Cs4SiTe4 (P-43n): calculated and measured properties

Volume
- calculated, r2SCAN: 49.32 Å³/atom
- calculated, SCAN: 48.86 Å³/atom
- calculated, r2SCAN+rVV10: 47.5 Å³/atom
- expt.: 47.64 Å³/atom (293 K, diffraction)